Calculated properties

compound	space group	functional	remark	result	measured
Rb3Y2BiSe6	C2/m	r2SCAN+rVV10	-	electrons per atom (filled shells, Se 4p) 4.9; band centre from the valence band top (filled shells, Se 4p) -1.43 eV	-
K2Ni3Se4	Fddd	DFT (r2SCAN)	-	calculated band gap 0.63 eV	-
AuCsPuS3	Cmcm	r2SCAN+rVV10	-	magnetic moment 0.67 μB per atom	-
MgS4Zn3	Pm	r2SCAN shifted to the HSE06 gap	-	refractive index at 589 nm (along c) 2.27; refractive index at 589 nm (along b) 2.28; refractive index at 589 nm (along a) 2.28	-
AlCuVZn	P4mm	DFT (r2SCAN)	-	interband ε2 (3 eV) 18; interband ε2 (5 eV) 10	-
Ga2PdY5	Pbam	DFT (r2SCAN)	-	states at the Fermi level 0.63 per eV per atom	-
HfPd7Sb2	I4/mmm	DFT (r2SCAN)	-	reflectance (450 nm) 59 %; reflectance (550 nm) 60 %; reflectance (633 nm) 59 %; reflectance (650 nm) 58 %	-
BiZnF5	C2/c	r2SCAN + spin-orbit coupling	-	valence spin splitting 0.00 meV; valence spin splitting coefficient α 0.00 eV Å; conduction spin splitting 0.00 meV; conduction spin splitting coefficient α 0.00 eV Å	-
Pt3WZn2	P4/mmm	DFT (r2SCAN)	-	mean Bader basin volume (W) 13.2 Å³; mean Bader basin volume (Pt) 17.7 Å³; mean Bader basin volume (Zn) 10.5 Å³	-
Rb3Pm(BO3)2	P-3m1	DFT (r2SCAN)	4f levels left out	calculated band gap 3.32 eV	-
AsF7Sr	P-1	DFT (r2SCAN)	-	bulk over shear modulus 2.61; longitudinal sound speed 3.60 km/s; transverse sound speed 1.81 km/s; mean sound speed 2.03 km/s; Debye temperature 252 K; minimum lattice thermal conductivity 0.70 W/(m K)	-
IrNi3	Cmmm	DFT (r2SCAN)	-	electrons per atom (filled shells, Ni 3d) 8.8; band centre from the Fermi level (filled shells, Ni 3d) -2.20 eV; electrons per atom (filled shells, Ir 5d) 8.0; band centre from the Fermi level (filled shells, Ir 5d) -3.72 eV	-
Cl8Ga2Pt	C2/m	r2SCAN+rVV10 shifted to the HSE06 gap	-	onset of direct absorption at 1 per μm 4.01 eV; calculated onset above band gap 0.21 eV; onset of direct absorption at 10 per μm 4.91 eV; direct absorption at 589 nm 0.00 per μm; efficiency of an ideal solar cell 0.5 μm thick by direct absorption 0.1 %	-
V7W	R-3m	DFT (r2SCAN)	-	states at Fermi level with spin-orbit coupling 1.20 per eV per atom; cohesive energy with spin-orbit coupling 5.02 eV/atom	-
AgBa2CIr	P4/mmm	hybrid DFT (HSE06)	-	calculated band gap 0.00 eV	-
ErCu4Cd	F-43m	DFT (r2SCAN)	-	volume 15.0 Å³ per atom	volume 15.40 Å³/atom (diffraction)
BNiRh	F-43m	DFT (r2SCAN)	-	reflectance (450 nm) 47 %; reflectance (550 nm) 55 %; reflectance (633 nm) 67 %; reflectance (650 nm) 67 %	-
nickel titanium oxide	P1	r2SCAN+U shifted to the HSE06 gap	-	onset of direct absorption at 1 per μm 3.67 eV; calculated onset above band gap 0.12 eV; onset of direct absorption at 10 per μm 4.30 eV; direct absorption at 589 nm 0.00 per μm; efficiency of an ideal solar cell 0.5 μm thick by direct absorption 0.6 %	-
CrIr2Ni	I4/mmm	DFT (r2SCAN)	-	absorption of a small sphere in water (400 to 700 nm) 8.2 μm²/μm³; absorption of a small sphere in water (700 to 1350 nm) 3.1 μm²/μm³	-
CaNi3CoO8	R-3m	r2SCAN+U	-	density 4.49 g/cm³	-
AgPbSbS3	P21/c	hybrid DFT (HSE06)	-	calculated least direct gap 1.93 eV; calculated band gap with spin-orbit coupling 1.62 eV; calculated least direct gap with spin-orbit coupling 1.66 eV	band gap 1.5 eV (freieslebenite)
CuIn3La4	P4/mmm	DFT (r2SCAN)	metallic, and in good metals electrons carry most of the heat	bulk over shear modulus 2.41; longitudinal sound speed 3.36 km/s; transverse sound speed 1.74 km/s; mean sound speed 1.94 km/s; Debye temperature 188 K; minimum lattice thermal conductivity 0.40 W/(m K)	-
B4NiY	Pbam	DFT (r2SCAN)	-	mean Bader charge (Y) 1.79 e; mean Bader charge (Ni) 0.21 e; mean Bader charge (B) -0.50 e	-
Al3Co3Si4	Im-3m	DFT (r2SCAN)	-	wavelength (dip in reflectance) 480 nm; reflectance (dip in reflectance) 38 %	-